First-principles data

cubic TiCo in Pm-3m, no. 221 / LAK / calculated energy gap: 0.00 eV [experiment: band gap 0 eV (a metal, no gap)]
orthorhombic InYBa2Se5 in Cmc21, no. 36, -1% equibiaxial strain in (001) / DFT (LDA) / calculated energy gap: 1.11 eV [experiment: unstrained InYBa2Se5 (Cmc21): band gap 2.31 eV (powder, diffuse reflectance)]
Ta2NbWMo2 in Cmm2, +1% biaxial strain in the (100) plane / DFT (r2SCAN) / calculated energy gap: 0.00 eV
GeBiInTe4, sheet, uniaxial Δa/a0 = +2.4%, with a the shortest lattice vector / DFT-PBE / calculated energy gap: 0.00 eV